Ba$_4$ZrTi$_3$O$_{12}$ (space group R3m) | r2SCANh | ΔE$_f$ -3.48 eV atom⁻¹
IrAl$_2$ (space group Fm-3m) | GGA-PBE | ΔE$_f$ -0.70 eV atom⁻¹
MgCoF$_5$ (space group C2/c) | r2SCAN+U | highest magnetic moment on any atom 3.12 Bohr magnetons | saturation magnetization 0.00 T | energy change from FM to the most stable non-FM ordering -14 meV per magnetic atom
CaSc$_5$O$_3$ (space group P-3m1) | r²SCAN | ρ 3.54 g/cc | formation energy ΔE$_{cp}$ relative to the most competing phases 156 meV atom⁻¹ | cohesive energy 5.41 eV atom⁻¹ | total DOS at the Fermi energy 0.44 per eV per atom
cubic Laves phase SrPt$_2$ | r²SCAN | net magnetic moment μ 0.00 μ_B/atom
Mg$_3$RhPdCd (space group F-43m) | the learned potential PET-MAD, at its own relaxed structure and not DFT's | volume V after geometry optimisation with a machine-learned force field 18.31 Å3/atom | E$_f$ (MLIP energies, MLIP-relaxed geometries) -0.402 eV atom⁻¹ | ML-potential decomposition energy (negative if stable, all structures relaxed with the same potential) 88 meV atom⁻¹
Be$_{10}$B$_3$C$_2$ (space group I4/mmm) | r²SCAN | bulk modulus B 168 GPa
cubic perovskite potassium trifluoromagnesate (space group Pm-3m) | GGA-PBE | ρ 3.00 g/cc | cohesive energy 4.44 eV atom⁻¹ [expt.: density 3.188 g/cm³ (cubic perovskite, 293 K, X-ray density)]
CaLaH$_5$ (space group P4/mmm) | r2SCANh | ρ 3.55 g/cc | formation energy ΔE$_{cp}$ relative to the most competing phases 101 meV atom⁻¹
PaCBr (space group P4/nmm) | r2SCAN+rVV10 | net magnetic moment μ 0.00 μ_B/atom
AgCo$_2$SeCl$_3$ (space group P222$_1$), transition: Néel | r2SCAN fit to orders, mean field | MFA antiferromagnetic transition temperature T_N by energy-mapping analysis 226 K
ThFe3Al2 (space group Cmmm) | r2SCAN with spin-orbit coupling, self-consistent | K (self-consistent r2SCAN+SOC) 2.54 MJ/m³ | magnetocrystalline anisotropy energy (MAE) per magnetic atom from self-consistent r²SCAN calculations 0.525 meV
Ac$_2$NiTcO$_6$ (space group P2$_1$) | r2SCAN+U | highest magnetic moment on any atom 1.67 Bohr magnetons | saturation magnetization 0.00 T | energy change from FM to the most stable non-FM ordering -77 meV per magnetic atom
FePO4·H2O (space group C2/c) | r2SCAN+U | bulk modulus B 74 GPa
Cs2TlCoF6 (space group Fm-3m) | r2SCAN+U | ρ 5.55 g/cc | formation energy ΔE$_{cp}$ relative to the most competing phases 21 meV atom⁻¹
lutetium orthoaluminate (LuAlO$_3$) (space group Pnma) | r²SCAN | optical dielectric constant calculated with r2SCAN 3.83
TaCo3B2 (space group P6/mmm) | r²SCAN | bulk modulus B 305 GPa
TlBa$_2$NbO$_6$ (space group Fm-3m) | GGA-PBE | net magnetic moment μ 0.00 μ_B/atom
MnVO$_3$-I, start: r²SCAN | spin-polarised G0W0 from r2SCAN | lowest empty d level relative to the conduction band minimum (G0W0 on top of r²SCAN) 0.00 eV
FeIrO$_4$ (space group I4$_1$md) | r2SCAN+U | highest magnetic moment on any atom 3.89 Bohr magnetons | saturation magnetization 0.00 T | magnitude of the spin polarisation of the Fermi-level density of states 0.0 % | energy change from FM to the most stable non-FM ordering -43.8 meV per magnetic atom
lead monoselenide (PbSe) (space group I4/m) | GGA-PBE | ΔE$_f$ -0.47 eV atom⁻¹ [expt.: PbSe (Fm-3m): formation enthalpy -99.2 kJ/mol (give or take 0.031, by oxide-melt solution calorimetry)]
KAs2F7 (space group Imm2) | HSE | calculated band gap 6.51 eV
BiReO4 (space group Cmcm) | r²SCAN | shear modulus μ 69 GPa | tensile modulus 180 GPa
BaAg$_2$Ge$_2$ (space group I4/mmm) | GGA-PBEsol | ρ 7.48 g/cc | total DOS at the Fermi energy 0.35 per eV per atom
Na3Ru4P4 (space group I4/mmm) | r²SCAN | ρ 5.46 g/cc | cohesive energy 4.51 eV atom⁻¹ | total DOS at the Fermi energy 0.26 per eV per atom
MnCo$_2$ (space group P4/mmm) | r²SCAN | ΔE$_f$ -0.12 eV atom⁻¹
Pr$_{10}$Si$_6$O$_{22}$(CN)N$_3$ (space group P3) | r²SCAN | ΔE$_f$ -3.06 eV atom⁻¹
Bi$_6$Cd$_3$Te$_2$Cl$_8$ (space group C2/m) | r2SCAN+rVV10 | ρ 6.18 g/cc | formation energy ΔE$_{cp}$ relative to the most competing phases 44 meV atom⁻¹
CuAu I | GGA-PBE | ΔE$_f$ -0.05 eV atom⁻¹ [expt.: formation enthalpy -18 kJ/mol (at 320 K, by liquid tin solution calorimetry)]
NpRuB4 (space group Pbam) | r²SCAN (remark: the magnetic order is undecided) | highest magnetic moment on any atom 3.09 Bohr magnetons | saturation magnetization 0.69 T | magnitude of the spin polarisation of the Fermi-level density of states 43 %
LiScTiO$_4$ (space group Pmc2$_1$) | HSE | calculated band gap 4.59 eV
CrNi3B5 (space group Cmcm) | r²SCAN | V/N 7.9 Å3/atom